Task: estimate the DFT (LDA) result for ZrO$_2$:Gd (12.5 cat%) in the monoclinic P21/c phase with compensating V_O on 3.12% of sites (Zr$_{28}$Gd$_4$O$_{62}$ SQS supercell, one configuration, matched to the polar phase's (001) plane at 0% biaxial strain, own lowest-energy orientation) (remark: not checked against measurements; 4f levels left out).
Answer: theoretical band gap (counting any defect levels) 3.5 eV

Q: What does rev-vdW-DF2//r²SCAN+rVV10 give for the reaction 1/2 F2(g) → F(surface) on bare Al(110) following fluorine adsorption, 17.8 × 10¹⁴ cm⁻² F added (simulation cell with a 0.90 nm² cross-section parallel to the surface) (remark: r2SCAN+rVV10 missed its lab check; a rebuilt layer, which a real surface needn't reach)?
A: The mean reaction energy (from zero up to this coverage) is -4.61 eV and the mean reaction energy (from 13.3 per nm² up to this coverage) is -4.71 eV.

Task: estimate the ωB97X-D3(BJ) result for gaseous Zr(OMe)4(CO) (name: carbonyltetramethoxozirconium).
Answer: shortest Zr-O distance (center to ligand) 1.927 Å, longest Zr-O distance (center to ligand) 1.938 Å, Zr-C distance (center to ligand) 2.970 Å, smallest C-Zr-O angle 67 degrees, largest C-Zr-O angle 174 degrees and smallest O-Zr-O angle 106 degrees

Task: estimate the scalar-relativistic CCSD(T) result for the Kr–Ru pair (neutral atoms, isolated) (lowest state identified, atoms colliding head-on, vs. initial relative kinetic energy) (remark: not checked against measurements).
Answer: distance of closest approach (at 3000 eV) 0.4637 Å

Task: estimate the r²SCAN-D4//ωB97X-D3(BJ) result for the gas-phase EI fragmentation pathway Sn(NCO)$_4$ + e⁻ → [Sn(NCO)$_3$]⁺ + NCO + 2e⁻ (remark: not checked against measurements).
Answer: thermochemical threshold energy at 0 K 12.00 eV

Q: What does r²SCAN+rVV10 give for the reaction [C2H5O]* + Ru(EtCp)2 → EtCp* + [C2H5O]Ru(EtCp) (Ru(EtCp)2 = bis(ethylcyclopentadienyl)ruthenium) at a full inhibitor layer of ethanol (bound by EtOH → C2H5O* + ½ H2; 5.4 per nm²), less one molecule per cell, on clean cobalt (0001) surface (cell footprint 1.47 nm²) (remark: not checked against measurements; a lower path may exist; from a constrained structure, not a true saddle; the reference layer relaxed to a lower form)?
A: The transition-state energy (relative to the separated reactants) is 3.35 eV and the activation barrier (from the adsorbed state) is 3.95 eV.

Q: What does r²SCAN+rVV10 with PBEsol's Born charges and ε∞ give for rutile TiO2 ((001) film at +0.5% biaxial strain, space group I212121, the ideal rutile cell's axes a ≤ b, single domain at 0 K and fixed strain) (remark: this method missed its lab check; its symmetry isn't settled; undoped rutile TiO2 comes out much too soft)?
A: The permittivity between fields of ±1 MV/cm (normal to the film) is 335, the polarization induced by 1 MV/cm (normal to the film) is 29.57 μC/cm² and the energy density stored at 1 MV/cm (normal to the film) is 11.95 J/cm³.

Q: What does r²SCAN+rVV10 give for an inhibitor layer of hexamethyldisilazane (bound by SiMe3(NHSiMe3) → Si2C6H18N* + ½ H2) on clean copper (111) surface (cell footprint 1.48 nm²) (remark: this method missed its lab check on layers' densities and losses; the full layer is unfavourable at 200 °C and 100 Pa; this layer may not form)?
A: The reaction energy per added molecule (from 2 to 2.7 per nm²) is 0.15 eV and the reaction energy per added molecule (from 2.7 to 3.4 per nm²) is 2.06 eV.

Task: estimate the DFT-r2SCAN result for substitutional Ag on the Ta site in amorphous Ta$_{50}$N$_{32}$O$_{18}$ (avg. over sites) (remark: not checked against measurements; a learned potential made the glass).
Answer: substitution energy (against bulk Ag and bulk Ta) 2.13 eV

Task: estimate the B3LYP-D4/C-PCM result for the first transition state in the aqueous cleavage of the Ti-O bond of Ti(OH)3-OSi(OH)3 (a cluster model of a silicate of Ti) by H3PO4 (3 further explicit waters, etchant at 1 mol/L, a path on which the metal first binds the new group; at this point: Ti-O forms).
Answer: Ti-O distance (bond to the leaving group) 1.810 Å, magnitude of the imaginary frequency 84 cm-1, Ti-O distance (forming bond) 2.818 Å and angle between the forming bond and the bond to the leaving group 77 degrees

Q: What does RPBE give for the Σ83 (992)[1-10] symmetric tilt grain boundary in bcc W (remark: the same calculation in r2SCAN missed its lab check)?
A: The grain boundary energy is 2.198 J/m².

Q: What does DFT-r2SCAN give for Heusler YPd$_2$Sn (remark: the lattice has imaginary phonons at 295 K in one or more functionals)?
A: The lattice constant a is 6.752 Å.
Experimentally, it has a = 6.702 Å (diffraction).

Task: estimate the rev-vdW-DF2//r²SCAN+rVV10 result for the reaction O-HfCl3* + H2 → O-HfHCl2* + HCl (co-reactant's ligand exchange; following O-H* + HfCl4 → O-HfCl3* + HCl; the grafted Hf is bonded to one O and one OH of the surface) on SiO$_2$(101) surface (α-cristobalite) bearing 4.9 OH/nm² as single silanols (cell cross-section 1.63 nm² parallel to the surface) (remark: not checked against measurements).
Answer: adsorption energy before reaction (negative if bound) -0.08 eV, reaction energy (from the separated reactants to the separated products) 1.89 eV, reaction energy (from the separated reactants to the adsorbed products, before desorption) 1.49 eV and desorption energy of the gaseous product 0.41 eV

Q: What does CCSD(T)//ωB97X-D3(BJ) give for ion-pair production in the gas phase (e + AlH$_3$(C$_2$H$_4$) → C$_2$H$_4$⁺ + AlH$_3$⁻ + e) (remark: not checked against measurements)?
A: The thermochemical threshold energy at 0 K is 10.49 eV.

Task: estimate the RPBE on rescaled r²SCAN geometries result for a self-supporting film (orientation (111), thickness 0.75 nm) of Mo$_3$Al (Pm$\bar{3}$n, cubic) (11 atomic layers, Al-terminated on both sides, T = 300 K, transport along [1$\bar{2}$1]) (remark: not checked against measurements).
Answer: ballistic conductance per width (Fermi level shifted by -0.2 eV) 2.74 G₀/nm, ballistic conductance per width (Fermi level shifted by -0.1 eV) 2.29 G₀/nm, ballistic conductance per width (Fermi level shifted by +0.1 eV) 3.05 G₀/nm and ballistic conductance per width (Fermi level shifted by +0.2 eV) 2.75 G₀/nm

Task: estimate the r²SCAN+rVV10 result for the reaction MoCl5 → MoCl4* + Cl* at a full inhibitor layer of aniline (bound by aniline → C6H6N* + H*; 2.7 per nm²) on NiSi(010) (bare, space group Pnma, shortest axis b) (cell footprint 1.13 nm²) (remark: an unconfirmed saddle; the slab has a lower form).
Answer: Bader charge of the reacting Mo atom at the transition state 1.56 e and Bader charge of the reacting Cl atom at the transition state -0.61 e

Task: estimate the DFT-HSE06 result for the fluorine–gold complex ($\mathrm{F_{i}}$–$\mathrm{Au_{Si}}$) in diamond cubic Si (charge 0, spin 1, about Cs symmetry, nucleus: Au with 5 Si at 2.41 to 2.96 Å and 1 F at 2.50 Å, part of the defect, 2.41 Å from the atom with the most spin) (remark: transition-metal guests' couplings missed their lab check; the ground state is unsure; the orbital term is left out, and may be large).
Answer: principal ¹⁹⁷Au hyperfine value (smallest in size) -64.1 MHz, principal ¹⁹⁷Au hyperfine value (middle in size) -64.4 MHz, principal ¹⁹⁷Au hyperfine value (largest in size) -88.9 MHz and core-polarization part of the isotropic ¹⁹⁷Au hyperfine coupling -3.38 MHz

Task: estimate the DD-RSH-CAM result for a cobalt interstitial defect in ZB InP (remark: a lower state may be missing; less sure for a partly filled d or f shell; this method missed its lab check).
Answer: transition level above valence band (+2/+1) 1.21 eV and transition level below conduction band (+2/+1) 0.24 eV

Task: estimate the scalar-relativistic Hartree-Fock result for the Zr–Hg pair (neutral atoms, isolated) (lowest electronic state found, relative to the separated-atom limit) (remark: not checked against measurements).
Answer: interaction energy (1.4 Å apart) 52.26 eV, interaction energy (1.5 Å apart) 36.25 eV, interaction energy (1.6 Å apart) 25.49 eV, interaction energy (1.8 Å apart) 12.90 eV, interaction energy (2 Å apart) 6.540 eV and interaction energy (2.2 Å apart) 3.236 eV

Task: estimate the DFT (LDA) result for the perovskite modification of BaZrO$_3$ (film with -3% equibiaxial strain in the (001) plane, I4/mcm symmetry, axes a$_{pc}$ ≤ b$_{pc}$, monodomain, cell fully clamped, 0 K) (remark: not checked against measurements).
Answer: mean static permittivity 40.5, static permittivity normal to the film 64.4, static permittivity along a 28.6, static permittivity along b 28.7 and static permittivity along c 64.4

Task: estimate the DFT-r2SCAN result for manganese incorporated on the silicon sublattice in zinc-blende Si$_{0.5}$Ge$_{0.5}$ (ordered alloy, ground-state structure in each charge state) (remark: not checked against measurements).
Answer: lowest principal value of the elastic dipole (positive if it expands the crystal) (charge -1, Fermi level at the valence band top) -1.8 eV, middle principal value of the elastic dipole (positive if it expands the crystal) (charge -1, Fermi level at the valence band top) 4.8 eV and highest principal value of the elastic dipole (positive if it expands the crystal) (charge -1, Fermi level at the valence band top) 4.8 eV

Q: What does PBE0-D3(BJ) give for the gas-phase reaction [BeH2]2 → 2 BeH2 (remark: not checked against measurements)?
A: The dissociation enthalpy at 298 K is 144.9 kJ/mol and the reaction entropy at 298 K and 1 bar is 119 J/(mol K).

Q: What does r²SCAN+rVV10 give for atomic F adsorbed on θ-TaN(0001), with a full layer of NH in the places of the next N (θ = 1.12 nm⁻²) (remark: an idealized termination; at best metastable, as a reacted form is lower in r2SCAN+rVV10; a bond of the surface opens)?
A: The net Bader charge on the adsorbate is -0.71 e, the work function change on adsorption is 0.35 eV and the magnitude of the adsorbate's Hirshfeld spin moment is 0.00 μB.

Task: estimate the r²SCAN+rVV10//rev-vdW-DF2 result for the reaction Ni(EtCp)* → Ni(cyclo[C(CHCH3)CHCHCHCH])* + H* on Si-terminated NiSi2(111) (remark: this method puts whole depositions too far uphill; a bond is so stretched that an adsorbate may be little more than its pieces).
Answer: reaction energy (each species adsorbed separately) -0.20 eV